Computed values

crystal & symmetry & system & theory & calculated band gap [eV] & measured \\
\hline
PtAgCuAl & Pmmm & +0.75% shear strain between [010] and [100] & MGGAC & 0.00 & - \\
cubic TiS2 & Fd-3m & -2.4% uniaxial strain along [001] & r2SCAN meta-GGA & 0.00 & unstrained TiS2 (C6 (CdI2 type), P-3m1): optical gap = 0.7 eV (298 K, near-stoichiometric, slightly Ti-rich) \\
iridium(III) iodide & R$\bar{3}$ & - & HSE06 hybrid DFT & 2.31 & IrI3 (C2/m): band gap = 1.49 eV (powder, 295 K, diffuse reflectance) \\
PbZn$_{3}$CdO$_{6}$ & R3m, no. 160 & - & r2SCAN meta-GGA & 0.00 & - \\
Ni$_{2}$ZrSb & P6$_{3}$/mmc, no. 194 & - & HSE12 & 0.00 & - \\
BaPd2S4 & P21/m & +1.6% biaxial strain in the (001) plane & evGW0@PBEsol & 1.73 & - \\
LaAuO2 & Pnnm & +1.5% biaxial strain in the (010) plane & optB88-vdW & 2.48 & - \\
Sn3CuNi2 & R-3c & on the lattice of Sn3CuAg2 & MS2 & 0.00 & - \\